Computed values

Calculations on Al$_{4}$O$_{4}$I$_{3}$Br [Cm, monoclinic] with SevenNet-0+D3(BJ) (machine-learned potential) (remark: without LO-TO splitting) yield an ω$_{max}$(Γ) of 662 cm^-1.
Calculations on ordered ZnSe$_{0.2}$Te$_{0.8}$ [Imm2, orthorhombic] with r2SCAN (remark: without LO-TO splitting) yield an ω$_{max}$(Γ) of 211 cm^-1.
With PBEsol, we obtain for MoPt$_{3}$ [Pmmn, orthorhombic] (under biaxial strain of +1.6% in the (100) plane) (remark: without LO-TO splitting) an ω$_{max}$(Γ) of 203 cm^-1.
Calculations on L12 PtNi3 [Pm-3m] (-2% biaxial strain in the (110) plane) with r2SCAN (remark: without LO-TO splitting) yield an ω$_{max}$(Γ) of 287 cm^-1.
Calculations on rock-salt SrO [Fm-3m] (+0.8% biaxial strain in the (001) plane) with r2SCAN (remark: without LO-TO splitting) yield an ω$_{max}$(Γ) of 226 cm^-1. In the lab, unstrained SrO (Fm-3m) shows a highest zone-centre phonon of 224 cm⁻¹.
Calculations on Pd$_{2}$Cl$_{5}$F$_{3}$ [Cm, monoclinic] (under biaxial strain of -1.2% in the (001) plane) with r2SCAN (remark: without LO-TO splitting) yield an ω$_{max}$(Γ) of 624 cm^-1.
Calculations on aluminium orthovanadate (AlVO$_{4}$) [F$\bar{4}$3m, cubic] (under biaxial strain of -2% in the (001) plane) with LDA (remark: without LO-TO splitting) yield an ω$_{max}$(Γ) of 1064 cm^-1.
With HSE06, we obtain for LaCu$_{3}$Al$_{2}$ [P6/mmm, hexagonal] (remark: without LO-TO splitting) an ω$_{max}$(Γ) of 311 cm^-1.
With MEAM (force field), we obtain for elemental manganese (Mn) [R$\bar{3}$m, rhombohedral] (remark: without LO-TO splitting) an ω$_{max}$(Γ) of 212 cm^-1.
Calculations on FrYSe$_{2}$ [R$\bar{3}$m, rhombohedral] (uniaxially strained by -1.6% along [11$\bar{2}$0]) with r2SCAN (remark: without LO-TO splitting) yield an ω$_{max}$(Γ) of 205 cm^-1.
Calculations on ZrPSe [Immm, orthorhombic] with PBEsol (remark: without LO-TO splitting) yield an ω$_{max}$(Γ) of 363 cm^-1.
With PET-OMAD-S (machine-learned potential), we obtain for MoIr [P4/mmm] (remark: without LO-TO splitting) an ω$_{max}$(Γ) of 177 cm^-1.
With rVV10, we obtain for TiSnTe$_{4}$ [P3m1, trigonal] (remark: without LO-TO splitting) an ω$_{max}$(Γ) of 217 cm^-1.
With HSE06+D3(BJ), we obtain for β-divanadium pentoxide (uniaxially strained by -1.2% along [100]) (remark: without LO-TO splitting) an ω$_{max}$(Γ) of 1162 cm^-1. In the lab, unstrained V2O5 (P21/m) shows a highest zone-centre phonon of 1017 cm⁻¹ (powder, Raman spectroscopy).
Calculations on cerium oxyselenide (Ce$_{2}$O$_{2}$Se) [P$\bar{3}$m1, trigonal] with PBEsol (remark: without LO-TO splitting) yield an ω$_{max}$(Γ) of 358 cm^-1.
With PBEsol, we obtain for Fe$_{2}$Al$_{3}$ [P$\bar{3}$m1, trigonal] (remark: not the ground state; without LO-TO splitting) an ω$_{max}$(Γ) of 403 cm^-1.
Calculations on CsTlLi2Sn2S4 [Cm] with MACE-MPA-0 (machine-learned potential) (remark: without LO-TO splitting) yield an ω$_{max}$(Γ) of 418 cm^-1.
With BLYP+D3, we obtain for elemental chlorine (Cl) [Cmce, orthorhombic] (at 8 GPa) (remark: without LO-TO splitting) an ω$_{max}$(Γ) of 430 cm^-1. In the lab, Cl (Cmce) at ambient pressure shows a highest zone-centre phonon of 539 cm⁻¹ (Raman spectroscopy).
With HSE06, we obtain for K$_{2}$S$_{2}$O$_{5}$ [P2$_{1}$/m, monoclinic] (under biaxial strain of -2.25% in the (001) plane) (remark: without LO-TO splitting) an ω$_{max}$(Γ) of 1228 cm^-1.
Calculations on BaMgAg$_{2}$V$_{2}$O$_{8}$ [P$\bar{3}$, trigonal] (uniaxially strained by +0.75% along [1$\bar{1}$00]) with PBEsol (remark: without LO-TO splitting) yield an ω$_{max}$(Γ) of 868 cm^-1.
Calculations on TiW2MoSi8 [Pmmm] with PET-OMat-S (machine-learned potential) (remark: without LO-TO splitting) yield an ω$_{max}$(Γ) of 421 cm^-1.
Calculations on Sc2GeTe [P63/mmc] (+2.4% uniaxial strain along [11-20]) with MACE-MPA-0 (machine-learned potential) (remark: without LO-TO splitting) yield an ω$_{max}$(Γ) of 244 cm^-1.
With r2SCAN, we obtain for Au$_{3}$In [P4/mmm, tetragonal] (remark: without LO-TO splitting) an ω$_{max}$(Γ) of 156 cm^-1.
Calculations on Ca$_{2}$CuZn$_{6}$ [P$\bar{3}$m1, trigonal] with SevenNet-l3i5 (machine-learned potential) (remark: without LO-TO splitting) yield an ω$_{max}$(Γ) of 185 cm^-1.